According to DFT-HSE06, Cs2HfSeS2 (Cmcm) has a calculated smallest direct band-gap energy Eg,dir of 2.79 eV.
At the DFT-HSE06 level, Tc5ZnGa3Si6 (P-1) shows a calculated smallest direct band-gap energy Eg,dir of 1.14 eV.
According to DFT-r2SCAN, orthorhombic K4BaSi3O9 (Ama2) has a calculated smallest direct band-gap energy Eg,dir of 5.02 eV.
At the DFT-HSE06 level, trigonal KGaSbH (P3m1) shows a calculated smallest direct band-gap energy Eg,dir of 1.52 eV.
At the DFT-HSE06 level, rhombohedral ZnFeInO4 (R3m) shows a calculated smallest direct band-gap energy Eg,dir of 3.02 eV.
According to DFT-HSE06, monoclinic SrGeI4 (P2_1/m) has a calculated smallest direct band-gap energy Eg,dir of 3.20 eV.
According to DFT-HSE06, monoclinic Y2Ti3MoO12 (P2_1) has a calculated smallest direct band-gap energy Eg,dir of 3.76 eV.
At the DFT-r2SCAN level, monoclinic LaBiNb2O8 (C2) shows a calculated smallest direct band-gap energy Eg,dir of 3.90 eV.
According to DFT-HSE06, chalcopyrite copper indium telluride has a calculated smallest direct band-gap energy Eg,dir of 0.98 eV. When it is measured, the band gap is 0.97 eV (single crystal, 293 K, absorption edge from transmission and reflection).
At the DFT-HSE06 level, tetragonal RbPN2 (I-42d) shows a calculated smallest direct band-gap energy Eg,dir of 4.48 eV.
At the DFT-HSE06 level, tetragonal LiSrN (P4/nmm) shows a calculated smallest direct band-gap energy Eg,dir of 1.76 eV.
At the DFT-r2SCAN level, monoclinic ZnBeB2O5 (P2_1/c) shows a calculated smallest direct band-gap energy Eg,dir of 3.70 eV.
At the DFT-HSE06 level, β-SnSe (Cmcm) shows a calculated smallest direct band-gap energy Eg,dir of 0.71 eV. In the lab, SnSe (orthorhombic, Pnma) shows a smallest direct gap of 1.2 eV (300 K).
At the DFT-HSE06 level, orthorhombic zirconium tetrabromide (ZrBr4) (Cmmm) shows a calculated smallest direct band-gap energy Eg,dir of 2.26 eV.
At the DFT-HSE06 level, 2H-cadmium iodide (P-3m1) shows a calculated smallest direct band-gap energy Eg,dir of 3.65 eV. Experimentally, CdI2 (P63mc) has a smallest direct gap of 3.8 eV (at an unstated temperature, by optical reflectivity, on a single crystal).
According to DFT-HSE06, CaCdTi2O6 (R3) has a calculated smallest direct band-gap energy Eg,dir of 4.39 eV.
According to DFT-HSE06, monoclinic Rb2BaNb2O7 (C2/m) has a calculated smallest direct band-gap energy Eg,dir of 3.53 eV.
At the DFT-HSE06 level, AlPS4 (I-4) shows a calculated smallest direct band-gap energy Eg,dir of 3.75 eV.
At the HSE06+D3 level, monoclinic RbCa2InCl6 (P2_1/m) shows a calculated smallest direct band-gap energy Eg,dir of 4.92 eV, a mass density of 2.95 g/cm3 and a formation energy ΔEcp relative to the most competing phases of 9 meV/atom.
According to DFT-HSE06, trigonal LiLuTe2 (P3m1) has a calculated smallest direct band-gap energy Eg,dir of 3.09 eV.
According to DFT-HSE06, rhombohedral TlSnVO4 (R3m) has a calculated smallest direct band-gap energy Eg,dir of 3.66 eV.
According to DFT-PBEsol, cubic KTa4O9F3 (P2_13) has a calculated smallest direct band-gap energy Eg,dir of 4.25 eV and a calculated band-gap energy (incl. SOC) of 4.07 eV.
According to DFT-HSE06, tetragonal Li4WO5 (I4) has a calculated smallest direct band-gap energy Eg,dir of 4.91 eV and a calculated band-gap energy (incl. SOC) of 4.74 eV. As measured, Li4WO5 (P-1) has an optical gap of 4.12 eV (powder, absorption onset in UV-Vis diffuse reflectance).
According to DFT-HSE06, monoclinic thallium niobate (TlNbO3) (C2/c) has a calculated smallest direct band-gap energy Eg,dir of 1.68 eV and a calculated band-gap energy (incl. SOC) of 1.56 eV.
According to r2SCAN+rVV10, Ba2ZrTiS6 (I4/m) has a calculated smallest direct band-gap energy Eg,dir of 0.70 eV.
At the DFT-r2SCAN level, triclinic ScP3O8F2 (P1) shows a calculated smallest direct band-gap energy Eg,dir of 5.80 eV.
According to DFT-HSE06, tetragonal LaSb2O4Cl (P4/mmm) has a calculated smallest direct band-gap energy Eg,dir of 2.55 eV.
At the PBE0 level, In2AsP3O12 (P63) shows a calculated smallest direct band-gap energy Eg,dir of 6.27 eV and a mass density of 4.02 g/cm3.
At the DFT-r2SCAN level, NaBeBO3 (P63/m) shows a calculated smallest direct band-gap energy Eg,dir of 5.96 eV.
At the DFT-r2SCAN level, orthorhombic Li2MgCl4 (Pna2_1) shows a calculated smallest direct band-gap energy Eg,dir of 6.21 eV.
At the rev-vdW-DF2 level, hexagonal nitrogen trifluoride (NF3) (P6_3mc) shows a calculated smallest direct band-gap energy Eg,dir of 6.36 eV.
At the r2SCAN+rVV10 level, verneite (Na2Ca3Al2F14) shows a calculated smallest direct band-gap energy Eg,dir of 8.25 eV.